Calculated properties

Formula & Symmetry & Case & Theory & Calculated band gap [eV] & experimental value \\
\hline
kermesite (antimony oxysulfide) & - & - & HSE & 1.96 & - \\
Ba2ZnSb2 & Ibam & - & HSE & 0.80 & - \\
LaAcFe2O6 & #148 & - & r2SCAN+rVV10 & 1.68 & - \\
InBO2 & #146 & - & r²SCAN & 0.43 & - \\
Th2SnN2Br & #129 & treated as non-magnetic & r²SCAN & 0.00 & - \\
LiAuCl2 & #23 & - & HSE & 3.55 & - \\
LiBa2InS4 & #82 & - & HSE & 3.31 & LiBa2InS4 (P21/c): band gap 3.05 eV (diffuse reflectance) \\
Cs2AuF5 & P4/mmm & - & HSE & 2.26 & - \\